DFT results

## Na2In2GeS6 (No. 9), under uniaxial strain of +0.75% in the [100] direction
mBJ results
calculated min. direct gap: 3.467 eV
observed: unstrained Na2In2GeS6 (Cc): band gap 3.17 eV (powder, 298 K, UV-vis diffuse reflectance)